Simulation summary

We ran r2SCAN+rVV10 on C$_{16}$H$_{8}$Br$_{2}$As$_{2}$O$_{2}$ (space group P2$_{1}$/c, #14) (remark: doubtful: the cells may differ in a second way, such as a distortion that only some of them made, so their differences needn't come from the stated change) and found that its volume is 11.7 Å³ per atom.
When ZrB$_{12}$ (space group Fm$\bar{3}$m, #225) is calculated with r2SCAN, the volume is 7.8 Å³ per atom. Experiment gives it a volume of 7.82 Å³/atom (293 K, diffraction).
When Sr$_{2}$LaTaO$_{6}$ (space group R$\bar{3}$, #148) is calculated with MACE-MPA-0 (machine-learned potential), the volume is 15.6 Å³ per atom.
When AuGaS$_{2}$ (space group I$\bar{4}$2d, #122) is calculated with LDA, the volume is 20.5 Å³ per atom.
We ran PBEsol on CsO$_{2}$I (space group C2/c, #15) and found that its volume is 22.8 Å³ per atom.
When V$_{4}$Pd$_{4}$AgAu$_{3}$ (space group C2, #5) is calculated with MACE-MPA-0 (machine-learned potential), the volume is 15.5 Å³ per atom.
We ran PBEsol on Mo4IrRhCu2 (space group P4/mmm) (-1.5% biaxial strain in the (001) plane) and found that its volume is 13.7 Å³ per atom.
We ran PET-OMAD-S (machine-learned potential) on Nb$_{3}$Pt$_{4}$ (space group I4/mmm, #139) and found that its volume is 16.3 Å³ per atom.
When CsScSe$_{2}$ (space group Immm, #71) (at 8 GPa) is calculated with MACE-MPA-0 (machine-learned potential), the volume is 29.0 Å³ per atom.
We ran HSE06 on VPd$_{2}$Au (space group P4/mmm, #123) and found that its volume is 15.0 Å³ per atom.
When TiCo$_{2}$Al$_{2}$ (space group R3m, #160) (-1% uniaxial strain along [0001]) is calculated with PBEsol, the volume is 13.0 Å³ per atom.
When Al4BN4P (space group R3m) is calculated with PBEsol, the volume is 10.8 Å³ per atom.
We ran PBEsol on Pb$_{2}$Hg$_{3}$Se$_{2}$Te$_{3}$ (space group C2/m, #12) and found that its volume is 27.7 Å³ per atom.
When SO$_{3}$ (space group P$\bar{4}$2$_{1}$c, #114) is calculated with rev-vdW-DF2, the volume is 13.4 Å³ per atom. Measurements on SO3 (Pna21) find a volume of 14.34 Å³/atom (diffraction).
We ran PBEsol on Re3Fe3Ga2 (space group Pmmm) and found that its volume is 13.1 Å³ per atom.
We ran HSE06+D3 on C$_{2}$Cl$_{4}$N$_{3}$P (space group Cmcm, #63) and found that its volume is 20.5 Å³ per atom.
We ran r2SCAN+D3(BJ) on BiSc5Se6Te3 (space group P3m1) and found that its volume is 27.0 Å³ per atom.
We ran HSE06 on Cu$_{3}$CS$_{4}$ (space group I$\bar{4}$2m, #121) and found that its volume is 15.6 Å³ per atom.
When cubic CoGe (+0.75% biaxial strain in the (111) plane) is calculated with PET-OMat-S (machine-learned potential), the volume is 12.6 Å³ per atom.
When CaPdAgSi$_{2}$ (space group I$\bar{4}$m2, #119) is calculated with PET-OMat-S (machine-learned potential), the volume is 18.5 Å³ per atom.
We ran PBEsol on BaAg$_{2}$AlS$_{4}$ (space group I$\bar{4}$2m, #121) and found that its volume is 22.0 Å³ per atom.
When B19 MoRh is calculated with PET-MAD-S 1.6 (machine-learned potential), the volume is 14.5 Å³ per atom.
We ran PET-OMAD-S+D3(BJ) (machine-learned potential) on C$_{6}$H$_{8}$O$_{4}$ (space group P1, #1) (+3.6% biaxial strain in the (010) plane) and found that its volume is 8.8 Å³ per atom. As measured, unstrained C6H8O4 (P1) has a volume of 9.21 Å³/atom (293 K, diffraction).
We ran PBEsol on ordered Ba$_{0.5}$Sr$_{0.5}$Zr$_{0.5}$Ti$_{0.5}$O$_{3}$ (space group P4mm, #99) and found that its volume is 13.3 Å³ per atom.
When Mg$_{3}$RuPd$_{2}$InGa$_{2}$ (space group Amm2, #38) is calculated with PET-MAD-S 1.6 (machine-learned potential), the volume is 16.8 Å³ per atom.
When post-perovskite MgGeO$_{3}$ is calculated with PBEsol, the volume is 9.2 Å³ per atom. When MgGeO3 (C2/c) is measured, the volume is 10.88 Å³/atom (293 K, diffraction).
We ran HSE06 on AgGaSe$_{2}$ (space group P$\bar{4}$m2, #115) and found that its volume is 25.0 Å³ per atom. Experiment gives AgGaSe2 (I-42d) a volume of 24.26 Å³/atom (diffraction).
When CaYAg$_{2}$Ga$_{4}$ (space group Amm2, #38) (-1.5% uniaxial strain along [100]) is calculated with r2SCAN, the volume is 19.4 Å³ per atom.
When Ti$_{3}$Cu$_{2}$NiGa$_{2}$Al (space group Amm2, #38) is calculated with r2SCAN, the volume is 14.1 Å³ per atom.
When BaHfSb$_{2}$O$_{8}$ (space group C2/m, #12) is calculated with r2SCAN, the volume is 17.0 Å³ per atom.
We ran rVV10 on IrF$_{2}$I$_{2}$ (space group Cmmm, #65) (remark: doubtful: it relaxed to a cell whose proportions differ from the given one's by over 8%) and found that its volume is 20.9 Å³ per atom.
When Cd$_{3}$SeTe$_{2}$ (space group I$\bar{4}$m2, #119) is calculated with LDA, the volume is 30.6 Å³ per atom.